Calculated properties

CdVO₃ [No. 63]
functional: r2SCAN meta-GGA
net magnetization: 0.20 μB per atom
lab value: CdVO3 (Pnma): net moment = 0.2 μB/atom (roughly, at 2 K, by SQUID magnetometry, on a polycrystal)

TiTaO4 [P-421m], -0.75% biaxial strain in the (001) plane
functional: r2SCAN meta-GGA
net magnetization: 0.17 μB per atom

cubic CaVO3 [Pm-3m]
functional: DFT (PBE)
remark: doubtful
net magnetization: 0.07 μB per atom

Y₅Fe₄Rh₁₁B₄ [No. 123]
functional: DFT (PBE)
net magnetization: 0.30 μB per atom

Pb₂TiMnO₆ [No. 123], biaxially strained by +2% in the (001) plane
functional: PBE+U
net magnetization: 0.31 μB per atom

Sb₂RuAlO₆ [No. 12]
functional: RPBE
net magnetization: 0.08 μB per atom

Mn₂CoNiP₂ [No. 31], biaxially strained by +4.5% in the (001) plane
functional: DFT (PBEsol)
net magnetization: 0.88 μB per atom

CoFe₂O₄ [No. 227]
functional: WC
net magnetization: 0.71 μB per atom
lab value: saturation moment per atom = 0.524 μB (spinel, 0 K)

MnSSe [P2/m]
functional: rev-vdW-DF2
net magnetization: 0.90 μB per atom

HfZrFe2Si2 [P-62m]
functional: DFT (PBE)
net magnetization: 0.23 μB per atom

MnGeO₃ [No. 161], -3.6% biaxial (0001) strain at constant perpendicular cell length
functional: DFT (PBE)
net magnetization: 0.00 μB per atom

O'3-NaNiO2 [C2/m]
functional: DFT (PBE)
net magnetization: 0.25 μB per atom

Ba3Fe2MoO9 [P63/mmc]
functional: PBE+U
net magnetization: 0.00 μB per atom

Ba₄Sc₂Co₂O₉ [No. 69]
functional: r2SCAN meta-GGA
net magnetization: 0.00 μB per atom

Ti₂TaNbO₈ [No. 30]
functional: DFT (PBEsol)
net magnetization: 0.12 μB per atom

HfMn₂Ni₂₀P₆ [No. 225]
functional: DFT (PBE)
net magnetization: 0.00 μB per atom

FeCo₂Ni [No. 12], -1.5% axial strain in the [010] direction
functional: DFT (PBE)
net magnetization: 1.64 μB per atom

Fe5Ni3 [C222], +2% biaxial strain in the (001) plane, other dimensions held
functional: DFT (PBEsol)
net magnetization: 1.84 μB per atom
lab value: unstrained Fe0.625Ni0.375 (alloy): saturation moment per atom = 1.914 μB (2 K, mean moment, mainly fcc)

Cd₃MgCu₂O₆ [No. 157]
functional: DFT-LDA
net magnetization: 0.15 μB per atom

CoAg₂Al [No. 156]
functional: PW91
remark: doubtful
net magnetization: 0.26 μB per atom

ScMn₆Sn₆ [No. 191], alternating spin-up and spin-down (10-11) planes
functional: DFT (PBE)
net magnetization: 0.00 μB per atom

VPtS₂Se₂ [No. 12], +3% axial strain in the [001] direction
functional: PBE+D3(BJ)
net magnetization: 0.20 μB per atom

Hf₄Mn₇Si₆ [No. 229]
functional: DFT (PBE)
net magnetization: 0.59 μB per atom

Gd₂O₃ [No. 206]
functional: DFT (PBE)
net magnetization: 2.80 μB per atom